First-principles data

When LiF (Fm-3m) at ambient pressure is measured, a = 4.02 Å (X-ray diffraction). When LiF (NaCl type, Fm-3m) at ambient pressure is measured, the density is 2.64 g/cm³. With GGA-PBEsol, we obtain for LiF in Fm-3m (at 10 GPa) a unit-cell parameter a of 3.863 Å, a volumetric mass density of 2.989 g/cm³, a mean nearest-neighbour distance of 1.931 Å, a shortest bond length from F to its first coordination sphere of 1.931 Å, a longest F–X distance (X = first-shell neighbor) of 1.931 Å and a relative volume change of -10.14 %.
In the lab, CsF (Fm-3m) shows a bulk modulus of 25 GPa. With DFT-LDA, we obtain for B1 CsF a bulk elastic modulus of 34 GPa.
With BLYP, we obtain for TaNbCN in P3m1 a ΔHf of -0.6 eV per atom.
Calculations on YP in Fm-3m with GGA-PBEsol (remark: doubtful) yield an intrinsic resistivity at 300 K of 19 μΩ-cm.
With r²SCAN, we obtain for HfMoSi in P3m1 a ΔHf of -0.1 eV per atom.
Experimentally, unstrained Sn (I41/amd) has a shear modulus of 18 GPa (cast) and a Poisson's ratio of 0.33 (293 K, annealed). Experimentally, unstrained Sn (β (tetragonal), I41/amd) has a Young's modulus of 44 GPa. With GGA-PBEsol, we obtain for alpha-Sn (under biaxial strain of +3% in the (001) plane) an average DOS within approximately ±0.2 eV of the Fermi level of 0.097 states/eV per atom, a VRH shear modulus G of 20.84 GPa, a Young's modulus E in the Hill approximation of 52.59 GPa, a strain energy Es of 10.07 meV atom⁻¹, a mean in-plane stress (negative in compression) of 1.659 GPa and a polycrystalline Poisson's ratio ν (Hill average) of 0.262.
Calculations on TaRhCo2 in P4/mmm with GGA-PBEsol yield an elastic-constant Debye temperature TD of 482.6 K.
Calculations on TaTiMoP3 in P3m1 with PET-OMat-S (machine-learned potential) yield a lowest optical phonon frequency at Γ (imaginary shown as negative) of 132.4 cm^-1.
In the lab, LuAuSn (F-43m) shows a volume of 23.58 Å³/atom (diffraction). With SevenNet-0 (machine-learned potential), we obtain for LuAuSn in P63mc a cell volume per atom of 23 A^3/atom.
Calculations on MgCuBi in F-43m (on the lattice of MgCuSn) with r²SCAN yield an average DOS within approximately ±0.2 eV of the Fermi level of 0.130 states/eV per atom.
In the lab, CaAu5 (F-43m) shows a band gap of 0 eV (AuBe5 type, a metal, no gap). With GGA-PBEsol, we obtain for CaAu5 in F-43m a calculated band gap of 0.0 eV.
With MACE-MPA-0 (machine-learned potential), we obtain for TiWN in P3m1 a bulk elastic modulus of 193 GPa.
With GFN1-xTB (tight binding), we obtain for cubic BAs in F-43m (+3.6% uniaxial strain along [111], other dimensions held) a lowest optical phonon frequency at Γ (imaginary shown as negative) of 646.2 cm^-1.
Experiment gives ZnO (P63mc) at ambient pressure a band gap of 3.2 eV (bulk). Calculations on wurtzite ZnO in P63mc (at 4 GPa) with HSE06@PBE yield a calculated band gap of 2.6 eV.
Calculations on InGaP2 in P3m1 (+3.6% uniaxial strain along [0001]) with GFN1-xTB (tight binding) yield a cell volume per atom of 25 A^3/atom.
Calculations on YInN2 in R-3m with r²SCAN yield a hole eff. mass (directional harmonic avg.) of 0.446 m_0.
Calculations on Ru2RhAg in P3m1 with GGA-PBEsol yield a cell volume per atom of 14 A^3/atom.
Calculations on Ba2N in R-3m (+3% (0001) biaxial strain, out-of-plane dimension fixed) with optB88-vdW (remark: doubtful) yield a strain energy Es of 13.20 meV atom⁻¹.
As measured, AlAs (zincblende, F-43m) at ambient pressure has a smallest direct gap of 3.03 eV (300 K, excitonic gap, high impurity content, photoluminescence). Calculations on zincblende AlAs (at 4 gigapascals) with r²SCAN yield a calculated Eg (direct) of 3.048 eV.
With r²SCAN, we obtain for HfZrC in R3m a ΔHf of -0.8 eV per atom.
With HSE03, we obtain for PbNb2O6 in P-31m a calculated band gap of 2.8 eV.
With BLYP, we obtain for A15 V3Si in Pm-3n an average DOS within approximately ±0.2 eV of the Fermi level of 1.665 states/eV per atom.
Experiment gives LiI (Fm-3m) at ambient pressure a volume of 27.00 Å³/atom (diffraction). With r²SCAN, we obtain for LiI in Fm-3m (at 2 gigapascals) a cell volume per atom of 25 A^3/atom.
Experiment gives CaCrO4 (I41/amd) a volume of 13.89 Å³/atom (diffraction). With PET-OMAD-S (machine-learned potential), we obtain for CaCrO4 in I41/amd a cell volume per atom of 13 A^3/atom.
With PET-OMAD-S (machine-learned potential), we obtain for Li2PdGa in F-43m a VRH shear modulus G of 27.65 GPa, a Young's modulus E in the Hill approximation of 73.64 GPa, a second-order elastic constant C11 of 87.73 GPa, a second-order elastic constant C12 of 65.33 GPa, a second-order elastic constant C44 of 49.82 GPa and a polycrystalline Poisson's ratio ν (Hill average) of 0.331.
With GGA-PBEsol, we obtain for Mg6Bi3Sb in Cm a mean Sb–neighbor distance (7 nearest neighbors) of 2.971 Å and a mean Bi–neighbor distance (7 nearest neighbors) of 3.012 Å.
Calculations on AlBP2 in P-4m2 (ε_[100] = -1%, uniaxial) with PBE+D3 yield a cell volume per atom of 16 A^3/atom.
With GGA-PBEsol, we obtain for Lu2HfB6 in R-3m a longitudinal wave velocity of the polycrystalline aggregate of 6.874 km/s, a polycrystalline transverse sound velocity of 4.488 km/s and an elastic-constant Debye temperature TD of 669.8 K.
Calculations on rutile GeO2 (under biaxial strain of +3% in the (100) plane) with DFT-LDA yield a strain energy Es of 18.33 meV atom⁻¹ and a mean in-plane stress (negative in compression) of 10.58 GPa.
Calculations on Ga4SbAs3 in P-43m with vdW-DF2 yield a cell volume per atom of 28 A^3/atom.
Calculations on GaAlN2 in R3m with r²SCAN+D4 yield a calculated Eg (direct) of 3.186 eV.
With GGA-PBEsol, we obtain for RuRhAl2 in P4/mmm (1/1 superlattice) a ΔHf of -0.9 eV per atom.